With vdW-DF-C09, we obtain for orthorhombic IrGe [Pnma] a computed bandgap energy of 0.00 eV. When it is measured, the band gap is 0 eV (B13, MnP type, a metal, no gap).
With r²SCAN, we obtain for Ca2AuO3 [C2/m] an average distance d_avg from Au to the 4 nearest atoms of 2.220 Å.
Calculations on tetragonal Zn4S2TeSe [I-4] (superlattice, 1/1 stacking) with HSE06 yield a volume per atom of 22.8 A^3/atom.
With SG4, we obtain for triclinic La2AgAuO4 [P-1] (superlattice, 1/1 stacking) a volume per atom of 17.8 A^3/atom.
Calculations on trigonal Mg2ZnAs2 [P3m1] with GGA-PBEsol yield an optical transition energy (median) of 3.340 eV.
With r²SCAN, we obtain for AuInGeSe2S2 [P-4] (2 + 2 superlattice) (remark: doubtful: it includes the strain energy of another functional's geometry) an E_form of -0.38 eV atom⁻¹.
Calculations on monoclinic Ge2BiAsSe2 [Cm] (superlattice, 1/1 stacking) with HSE06+D3(BJ) (remark: doubtful: it includes the strain energy of another functional's geometry) yield an E_form of -0.08 eV atom⁻¹.
With GGA-PBEsol, we obtain for cubic V6RhGa [Pm-3] a computed bandgap energy of 0.00 eV.
Calculations on YCd3 [Fm-3m] with HSE06 yield a volume per atom of 23.0 A^3/atom. Experimentally, it has a volume of 25.45 Å³/atom (diffraction).
Calculations on tetragonal Ba4GeP [P4/mmm] with PET-OMat-S (machine-learned potential) yield an incompressibility of 24 GPa.
Calculations on 1T-LiTiS2 [P-3m1] with HSE06 yield a volume per atom of 15.6 A^3/atom. In experiments on it, the volume is 16.03 Å³/atom (diffraction).
Calculations on orthorhombic Nb2SeS [Pmm2] (superlattice, 3/3 stacking) with SOGGA yield a volume per atom of 16.0 A^3/atom.
With r²SCAN, we obtain for ZnGeP2 [R3m] a cell parameter a of 3.850 Å, a c lattice constant of 18.75 Å, a mass density of 4.139 g cm⁻³, a nearest-neighbor distance averaged over all atoms of 2.309 Å and an average distance d_avg from Ge to the 4 nearest atoms of 2.385 Å. Experiment gives ZnGeP2 (chalcopyrite, I-42d) a density of 4.17 g/cm³.
With GGA-PBEsol, we obtain for WCo [Pmma] an E_form of 0.01 eV atom⁻¹.
Calculations on orthorhombic Ag2BiSb [Pmma] (superlattice, 1/1 stacking) with LDA yield a density of states within about 0.4 eV of the Fermi energy of 0.439 states/eV per atom.
With r²SCAN, we obtain for monoclinic LaAlSe2 [Pm] a mass density of 5.393 g cm⁻³, a nearest-neighbor distance averaged over all atoms of 2.636 Å, a cell parameter a of 4.286 Å, a unit cell dimension b of 4.162 Å, a c lattice constant of 5.936 Å and a β (conventional cell) of 109.7 deg.
With GGA-PBEsol, we obtain for A15 Nb3Pt [Pm-3n] a computed bandgap energy of 0.00 eV. As measured, Nb3Pt (Pm-3n) has a band gap of 0 eV (A15, a metal, no gap).
Calculations on cubic Nb3In [Pm-3n] with SevenNet-0 (machine-learned potential) yield an E_form of 0.04 eV atom⁻¹.
Calculations on monoclinic ZrTiCl4Br4 [P2] (superlattice, 1/1 stacking) with r²SCAN+D3(BJ) yield a volume per atom of 28.7 A^3/atom.
With v2-sregTM, we obtain for Ti2AgAu [P2/m] (2 + 2 superlattice) a magnetic moment of 0.55 μ_B/atom.
Calculations on tetragonal Ca2Pd4SnGeSi2 [P4mm] (superlattice, 2/2 stacking) with HISS yield a volume per atom of 18.9 A^3/atom.
With GGA-PBEsol, we obtain for zinc-blende CdSe [F-43m] a mass density of 5.626 g cm⁻³, a nearest-neighbor distance averaged over all atoms of 2.637 Å, a cell parameter a of 6.091 Å and an average distance d_avg from Cd to the 4 nearest atoms of 2.637 Å. Experiment gives it a density of 5.74 g/cm³ (zincblende, 300 K) and a = 6.05 Å (β (cubic)).
With PBEsol+DMFT, we obtain for a 2D sheet of Mn2Ga2Se5 (2L, parallel orientation, Se eclipsing Se) a long-time d-shell moment in the paramagnet (maximum over sites) of 4.478 μB and a largest instantaneous d-shell magnetic moment of 4.523 μB.
Calculations on NbNi [Pmma] with r²SCAN yield a volume per atom of 14.0 A^3/atom.
With BLYP, we obtain for rhombohedral FeCoRuGe [R-3m] (superlattice, 2/2 stacking) a density of states within about 0.4 eV of the Fermi energy of 0.927 states/eV per atom, a DOS spin polarization near EF of -40.72 % and a maximum atom-resolved spin moment of 2.852 μB.
Calculations on a 2D sheet of Ca2In2S5 (untwisted bilayer, S over a subsurface S site of the other layer) with rVV10 yield an IP of 5.79 eV.
With HSE06, we obtain for tetragonal MgSe [P42/mnm] a cell parameter a of 7.174 Å, a c lattice constant of 4.261 Å, a mass density of 3.129 g cm⁻³, a nearest-neighbor distance averaged over all atoms of 2.555 Å and an average distance d_avg from Mg to the 4 nearest atoms of 2.574 Å. Measurements on MgSe (phase not stated) find a density of 4.21 g/cm³.
Calculations on B2 RhGa [Pm-3m] with HSE06 yield a computed bandgap energy of 0.00 eV.
Calculations on tetragonal ZnAs2 [I4122] with PET-MAD-S 1.6+D3(BJ) (machine-learned potential) yield a Hill shear modulus of 31.98 GPa, an isotropic Young's modulus in the Voigt–Reuss–Hill (VRH) scheme of 79.64 GPa, a c11 of 70.53 GPa, a c12 of 43.37 GPa, a c13 of 34.67 GPa and a c33 of 105.8 GPa.
With r²SCAN+rVV10, we obtain for monoclinic SnPbO2 [Pm] (superlattice, 1/1 stacking) a reciprocal of the direction-averaged inverse hole effective mass of 1.085 m0.
Calculations on PtMg3 [Pm-3m] with GGA-PBEsol yield a volume per atom of 17.5 A^3/atom. When PtMg3 (P63/mmc) is measured, the volume is 18.87 Å³/atom (diffraction).
With HSE06, we obtain for tetragonal HfRu2Cu [P4/mmm] (remark: doubtful: it includes the strain energy of another functional's geometry) an E_form of -0.26 eV atom⁻¹.